First-principles data

TiCrCN (R3m, no. 160), (112̄0) slab, 5.9 Å thick layer / MACE-MPA-0 (machine-learned potential) (remark: not the ground state) / surface formation energy: 2.33 J/m²
Ge2Sb4SeTe7 (P1), Sn substituting for Sb (site 3 of 4), 1 in 8 / SevenNet-l3i5 (machine-learned potential) (remark: doubtful: it includes the strain energy of another functional's geometry) / ΔE_sub: -0.24 eV
rhombohedral bismuth triselenide (R3̄m, no. 166), isolated sheet, 2 layers thick / PBEsol+D3 / calculated energy gap: 0.45 eV [observed: Bi2Se3 (tetradymite-type layered, R-3m): optical gap 0.63 eV (few layers, film, 3 layers, optical absorption)]
rutile MoO2 (P42/mnm), (001) surface, 6.4 Å film / PBE / work function φ: 4.63 eV [observed: MoO2 (P21/c): work function 5.9 eV (photoemission spectroscopy)]
GeSc2SeS3 (Imm2) / PET-OMAD-S (machine-learned potential) / B0: 64 GPa
4H-carborundum, P_C center (site 2 of 2), site fraction 1/16 / PBEsol (remark: doubtful) / ΔE_sub: 2.64 eV
CdSn5O6 (Pmm2), F substituting for O (site 1 of 4), 1 in 12 / r2SCAN+D3(BJ) / ΔE_sub: -0.67 eV
Ga₂BAs₃ (P3m1, no. 156) / PET-OMat-S+D3(BJ) (machine-learned potential) / formation enthalpy: -0.02 eV atom⁻¹
AlIn₅N₆ (P31m, no. 157), (101̄0) slab, 10.5 Å thick layer / MACE-MPA-0 (machine-learned potential) / surface formation energy: 1.34 J/m²
ruthenium metal, (101̄0) slab, 18.6 Å thick layer / r2SCAN (remark: doubtful: it includes the strain energy of another functional's geometry) / surface formation energy: 3.19 J/m²
Ge₃C (R3m, no. 160) / PBEsol (remark: doubtful) / ⟨vF⟩: 4.583 10⁵ m/s
Ta₂Co (I4/mcm, no. 140), (101) slab, 3.9 Å thick layer / PBE / surface formation energy: 2.74 J/m²